{"formula": "Sc2Te2S", "sg": "C2/c", "xc": "PET-OMAD-S (machine-learned potential)", "enthalpy of formation [eV atom⁻¹]": -1.41}
{"formula": "SnS2", "sg": "R-3m", "case": "+4.5% [1-100] uniaxial strain", "xc": "optB88-vdW", "E_strain [meV/atom]": 13.78, "σ_uniaxial (tensile > 0) [GPa]": 4.083}
{"formula": "Nb2Tl", "sg": "I4/mmm", "xc": "RPA@r²SCAN", "enthalpy of formation [eV atom⁻¹]": 0.16}
{"formula": "Sc2InN3", "sg": "P-3m1", "case": "biaxially strained by -3.6% in the (0001) plane, cell otherwise fixed", "xc": "HSE06", "theoretical VBM–CBM gap [eV]": 1.88}
{"formula": "α-CuInSe2", "case": "under 2 GPa pressure", "xc": "r2SCAN", "cell volume per atom [A^3/atom]": 23.8, "observed": "CuInSe2 (I-42d) at ambient pressure: volume = 24.30 Å³/atom (293 K, diffraction)"}
{"formula": "La2AsTe", "sg": "P4/mmm", "xc": "r2SCAN", "density of states within about 0.2 eV of the Fermi energy [states/eV per atom]": 0.405, "average vF [10⁵ m/s]": 6.616}
{"formula": "SrMgGa2", "sg": "R3m", "xc": "optB88-vdW", "theoretical VBM–CBM gap [eV]": 0.00}
{"formula": "Nb4InSiC2", "sg": "P-6m2", "xc": "BEEF-vdW", "density of states within about 0.2 eV of the Fermi energy [states/eV per atom]": 0.459}
{"formula": "MgCd5Te6", "sg": "C222", "xc": "HSE06", "lowest zone-centre optic mode frequency (negative when imaginary) [1/cm]": 37.75}
{"formula": "LiZnNO4", "sg": "I-4", "xc": "SevenNet-l3i5+D3(BJ) (machine-learned potential)", "remark": "without LO-TO splitting", "highest-frequency Γ mode without LO–TO splitting [1/cm]": 862}
{"formula": "Ni6AlAs", "sg": "P4/mmm", "xc": "r2SCAN", "cell volume per atom [A^3/atom]": 11.0}
{"formula": "CsSrH2F", "sg": "P4/mmm", "case": "under 0.5 GPa pressure", "xc": "DD-r²SCANH+SOC", "theoretical minimum direct band gap [eV]": 5.403}
{"formula": "Zn4S2SeTe", "sg": "Pm", "xc": "PBEsol", "remark": "doubtful", "low-frequency dielectric constant": 10.1}
{"formula": "SnPb3STeSe2", "sg": "Pmm2", "case": "+2% uniaxial strain along [100]", "xc": "r2SCAN", "lowest zone-centre optic mode frequency (negative when imaginary) [1/cm]": -54.89}
{"formula": "Cs2GeF2Cl4", "sg": "I4/mmm", "case": "(001)-plane biaxial strain: +3%", "xc": "PBEsol", "cell volume per atom [A^3/atom]": 28.6}
{"formula": "Ta3W5", "sg": "Cmmm", "xc": "HSE06", "lowest zone-centre optic mode frequency (negative when imaginary) [1/cm]": 145.7}